DFT results

According to r2SCAN, Co2 Ge3 [C2/c] has an average volume per atom of 14.6 Å3/atom.

At the PBEsol level, Mo3 Nb1 Ta2 [P4/mmm] shows an average volume per atom of 16.3 Å3/atom.

At the r2SCAN-L level, rock-salt yttrium antimonide shows an average volume per atom of 29.7 Å3/atom. As measured, it has a volume of 29.28 Å³/atom (diffraction).

At the HSE06 level, SrAl2Te4 [P4/nbm] shows an average volume per atom of 33.4 Å3/atom.

At the HSE06 level, F1 O7 Ta3 [Cmmm] shows an average volume per atom of 12.0 Å3/atom.

According to PBEsol, niobium dioxide [P$\bar{1}$] has an average volume per atom of 12.5 Å3/atom. In the lab, NbO2 (I41/a) shows a volume of 11.69 Å³/atom (diffraction).

At the r2SCAN+SOC level, As2 C6 P1 Se3 Zr12 [P$\bar{6}$2m] shows an average volume per atom of 16.4 Å3/atom.

According to PBEsol, ordered Sr$_{0.75}$Ca$_{0.25}$S [Cmmm] has an average volume per atom of 25.5 Å3/atom.

According to SevenNet-0 (machine-learned potential), Cu2 Ga1 Zr1 [Fm$\bar{3}$m] has an average volume per atom of 15.3 Å3/atom.

According to PET-MAD-S 1.6+D3(BJ) (machine-learned potential), ordered NaAl$_{0.75}$Ga$_{0.25}$PH [Cm] has an average volume per atom of 16.8 Å3/atom.

At the PET-OMat-S (machine-learned potential) level, La4AuAg2Ga [R-3m] shows an average volume per atom of 27.5 Å3/atom.

According to HSE06, Cu2 Ge1 Mn1 [Cmcm] has an average volume per atom of 13.9 Å3/atom.

According to HSE06, CsNiI3 [P63/mmc] (remark: not the ground state) has an average volume per atom of 39.9 Å3/atom. In experiments on it, the volume is 36.41 Å³/atom (100 K, diffraction).

At the r2SCAN level, Ag1 Al3 Pd1 [P3m1] shows an average volume per atom of 16.7 Å3/atom.

According to WC, K2PdH6 [Fm-3m] has an average volume per atom of 14.6 Å3/atom.

According to r2SCAN, In4 Li1 Mg1 Sr6 [C2/m] has an average volume per atom of 34.4 Å3/atom.

According to PBEsol, Ba1 Ge3 Pt1 [I4mm] has an average volume per atom of 21.1 Å3/atom. In experiments on it, the volume is 21.31 Å³/atom (293 K, diffraction).

At the PBEsol level, Al6 Gd1 Y2 Zn6 [Fmmm] shows an average volume per atom of 17.9 Å3/atom.

At the PBEsol level, CoSn2 [I4/mcm] shows an average volume per atom of 17.7 Å3/atom. In experiments on it, the volume is 18.42 Å³/atom (diffraction).

According to PBEsol, Mo4 Ta2 Ti5 W1 [I4/mmm] has an average volume per atom of 15.9 Å3/atom.

At the PBEsol level, Rh5Cu [P4/mmm] shows an average volume per atom of 13.2 Å3/atom.

According to r2SCAN+rVV10, cobaltite (cobalt sulfarsenide) has an average volume per atom of 14.2 Å3/atom. Measurements on it find a volume of 14.49 Å³/atom (diffraction).

At the HSE12s level, HfZr5GaBi2 [Amm2] shows an average volume per atom of 22.5 Å3/atom.

At the PBEsol level, O6 Ti3 V1 [R3] shows an average volume per atom of 10.0 Å3/atom.